First-principles data

| Compound | Space group | Case | Method | Average volume per atom [Å³ per atom] | experiment |
|---|---|---|---|---|---|
| GeSiC | P3m1, #156 | under 6 GPa pressure | GGA-PBEsol | 13 | - |
| AlGaBeSe4 | I-4, #82 | biaxially strained by -1.6% in the (001) plane | GGA-PBEsol | 22 | - |
| In2Rh3Sc2 | R-3m, #166 | - | MACE-MPA-0 (machine-learned potential) | 19 | - |
| ramsdellite TiO2 | Pnma | +2.4% biaxial strain in the (100) plane | HSE06 hybrid DFT | 12 | unstrained TiO2 (Pnma): volume 11.43 Å³/atom (diffraction) |
| CsNbO3 (cesium niobate) | R3m, #160 | - | WC | 15 | CsNbO3 (P21/c): volume 18.67 Å³/atom (diffraction) |
| W2TaVC2 | Cm | - | MS-PBEl | 12 | - |
| fluorite calcium fluoride | - | biaxially strained by +3% in the (110) plane | N12 | 14 | unstrained CaF2 (Fm-3m): volume 13.50 Å³/atom (100 K, diffraction) |
| CdSnAsSb | I212121 | - | GGA-PBEsol | 31 | - |